Computed values

| Compound | Space group | Case | Method | Remark | Result | observed |
|---|---|---|---|---|---|---|
| YAuO2 | P63/mmc | - | MACE-MPA-0 (machine-learned potential) | - | atomic volume 17.1 Å^3/atom | - |
| Ca2 Ge1 La1 N1 | P4/mmm, no. 123 | - | BLYP | - | atomic volume 24.2 Å^3/atom | - |
| ordered Zr$_{0.5}$Ti$_{0.5}$Se$_{0.5}$Te$_{1.5}$ | Pm, no. 6 | - | rev-vdW-DF2 | - | ΔE$_f$ -0.90 eV atom⁻¹ | - |
| Co2FeAl | Fm-3m | - | DFT-HSE06 | doubtful: it includes the strain energy of another functional's geometry | ΔE$_f$ -0.46 eV atom⁻¹ | Co2FeAl (alloy, Pm-3m): formation enthalpy -90 kJ/mol (298 K, high-temperature direct synthesis calorimetry) |
| FeRuNi2Au4 | P4mm | 1 + 1 superlattice | PBEsol+DMFT | - | largest local d moment surviving at long times in the paramagnet 2.542 Bohr magnetons; highest instantaneous on-site magnetic moment of the d electrons 2.747 Bohr magnetons | - |
| A15 Ti$_3$Pt | - | - | optB86b-vdW | doubtful: it includes the strain energy of another functional's geometry | ΔE$_f$ -0.67 eV atom⁻¹ | - |
| LaScZr2P4 | P2/m | 1 + 1 superlattice | HSEsol | - | density of states within about 0.4 eV of the Fermi energy 0.313 states/eV per atom | - |
| Ag1 Au1 Co2 Cu2 Sn2 | Pmmm, no. 47 | superlattice period 1 + 1 | WC | - | density of states within about 0.4 eV of the Fermi energy 0.673 states/eV per atom | - |